Simulation summary

| Formula | Space group | Case | observed | Functional | Remark | Result |
|---|---|---|---|---|---|---|
| Sc5FePo6 | P-31m | - | - | HSE | not the ground state | heat of formation -0.85 eV/atom |
| Sc4PdNi2Cu | R-3m | - | - | r²SCAN | - | heat of formation -0.54 eV/atom |
| Ru5TiSi4 | P4/mmm | - | - | BEEF-vdW | - | electronic density of states near the Fermi level (within about 0.2 eV) 0.288 states/eV per atom |
| Al5N4As | Imm2 | - | - | r²SCAN+rVV10 | - | heat of formation -1.23 eV/atom |
| NiRh2Sb | I4/mmm | - | - | PBEsol+DMFT | - | maximum long-time d-shell magnetic moment in the paramagnetic phase 0.407 μ_B; maximum equal-time d-shell moment 1.157 μ_B; quasiparticle mass enhancement 1.897 |
| BiYCd2O6 | R3 | - | - | vdW-DF-cx | - | V/N 14.1 Å³ per atom |
| InN | - | - | volume = 15.39 Å³/atom (diffraction) | GGA-PBEsol | - | V/N 15.4 Å³ per atom |
| Nb2NaKO6 | Pm | - | Nb2NaKO6 (alloy, Amm2): electronic permittivity = 4.8 (99% dense, 295 K, oscillator fit to infrared reflectivity and THz spectra); Na0.5K0.5NbO3 (alloy, Amm2): refractive index = 2.247 (film, at 670 nm, in the basal plane, 298 K, waveguide refractometry) | r²SCAN | - | softest optical mode frequency at q = 0 (negative if unstable) 43.08 cm⁻¹; average electronic part of the relative permittivity 4.840; direction-averaged n(0) 2.200 |
| TiCdO3 | R3c | - | TiCdO3 (Pna21): volume = 11.03 Å³/atom (diffraction) | GGA-PBEsol | - | V/N 11.2 Å³ per atom |
| TiReSSe3 | P3m1 | - | - | BEEF-vdW | - | V/N 21.5 Å³ per atom |
| BaRhPO6 | P312 | - | - | r²SCAN | - | softest optical mode frequency at q = 0 (negative if unstable) 93.54 cm⁻¹ |
| Sn2CdBaTe4 | P2/m | - | - | PET-OMAD-S (machine-learned potential) | - | softest optical mode frequency at q = 0 (negative if unstable) -30.49 cm⁻¹ |
| GaIn4P4Sb | Imm2 | at p = 1.5 GPa | - | GGA-PBEsol | - | V/N 25.3 Å³ per atom |
| CuLa4Mg | P4/mmm | - | - | BEEF-vdW | - | V/N 31.3 Å³ per atom |
| ZnAgAu2 | P4/mmm | at p = 12 GPa | - | AM05 | - | softest optical mode frequency at q = 0 (negative if unstable) 76.66 cm⁻¹ |
| InLaSeS | Pm | - | - | GGA-PBEsol | without LO-TO splitting | top zone-centre optical mode 204 cm⁻¹ |